First-principles data

monoclinic MgO8SnZn6 in Cm / r²SCAN / formation energy from the elements -1.69 eV per atom
hexagonal BiCu2Sn in P-6m2 / PBE+D3 (remark: doubtful: it includes the strain energy of another functional's geometry) / formation energy from the elements 0.05 eV per atom
cubic Hg4S3Te in P-43m / LDA / formation energy from the elements -0.22 eV per atom
hexagonal CTi2Zr in P63/mmc / PBEsol / formation energy from the elements -0.50 eV per atom
Sn8Sb4Br3Cl in R-3m / MACE-MPA-0 (machine-learned potential) / formation energy from the elements -0.29 eV per atom
monoclinic Cd5S4Se4Zn3 in Cm / r2SCAN+D4 (remark: doubtful: it includes the strain energy of another functional's geometry) / formation energy from the elements -0.79 eV per atom
W2MoS5Te in Cm / PBE+D3(BJ) / formation energy from the elements -0.80 eV per atom
cubic F6GeRb2 / PBE / formation energy from the elements -2.75 eV per atom
1T-CrTe2, free-standing 2D crystal, 1 ML / rev-vdW-DF2 / formation energy from the elements -0.03 eV per atom
trigonal As2B6N3P in P31m / LDA / formation energy from the elements -0.15 eV per atom
GaIn5Se6, free-standing 2D crystal / PBEsol / formation energy from the elements -0.46 eV per atom
monoclinic Pb2SeTe in Cm / PBEsol / formation energy from the elements -0.45 eV per atom
rhombohedral Ge7Si5 in R3 / MACE-MPA-0 (machine-learned potential) / formation energy from the elements 0.02 eV per atom
orthorhombic AsNbPTa in Imm2 / r²SCAN (remark: doubtful: it includes the strain energy of another functional's geometry) / formation energy from the elements -0.89 eV per atom
orthorhombic Al2Ga in Immm / PET-OMAD-S (machine-learned potential) / formation energy from the elements 0.02 eV per atom
monoclinic Hf3S2Se2Te2 in C2 / PET-OMat-S (machine-learned potential) (remark: doubtful: it includes the strain energy of another functional's geometry) / formation energy from the elements -1.24 eV per atom
orthorhombic CO4Si in C2221 / SevenNet-0+D3(BJ) (machine-learned potential) / formation energy from the elements -1.89 eV per atom
rhombohedral InN4ScY2 in R-3m / LDA / formation energy from the elements -1.56 eV per atom
rhombohedral O6Pb2SiSn in R-3 / PW91 (remark: doubtful: it includes the strain energy of another functional's geometry) / formation energy from the elements -1.66 eV per atom
Ni2GeSi in P21/m / PBEsol / formation energy from the elements -0.48 eV per atom
orthorhombic Na2S3 in Cmc21 / PBE (remark: doubtful: it includes the strain energy of another functional's geometry) / formation energy from the elements -0.65 eV per atom; vs experiment: Na2S3 (phase not stated): formation enthalpy = -103.4 kcal/mol (298 K)
B1 BaO / PBE / formation energy from the elements -2.48 eV per atom; vs experiment: formation enthalpy = -548.1 kJ/mol (cubic, 298 K)
rhombohedral AlC2V in R3m / PET-MAD-S 1.6+D3(BJ) (machine-learned potential) / formation energy from the elements 0.06 eV per atom
hexagonal Se2Ta in P63/mmc / PET-OMAD-S (machine-learned potential) (remark: doubtful: it includes the strain energy of another functional's geometry) / formation energy from the elements -0.83 eV per atom
rhombohedral AlInO3 in R3c / WC (remark: doubtful: it includes the strain energy of another functional's geometry) / formation energy from the elements -2.36 eV per atom
tetragonal Ga2NbO12Pb4V in I4/mmm / optB86b-vdW (remark: doubtful: it includes the strain energy of another functional's geometry) / formation energy from the elements -1.98 eV per atom
monoclinic Ge4SSe2Te in Pm / rev-vdW-DF2 / formation energy from the elements -0.22 eV per atom
rhombohedral Si2TaTi in R-3m / PET-OMat-S (machine-learned potential) / formation energy from the elements -0.28 eV per atom
rhombohedral Br2LaZr in R3m, free-standing 2D crystal, 1 ML / PBE+D3(BJ) / formation energy from the elements -1.04 eV per atom
hexagonal AuPt in P-6m2 / r²SCAN / formation energy from the elements 0.04 eV per atom
tetragonal NaW7 in P-4m2 / PET-OMAD-S (machine-learned potential) / formation energy from the elements 0.63 eV per atom
karrooite (MgO5Ti2) / PBE (remark: doubtful: it includes the strain energy of another functional's geometry) / formation energy from the elements -2.94 eV per atom; vs experiment: formation enthalpy = -2508 kJ/mol (powder, 298 K, quoted from thermochemical tables)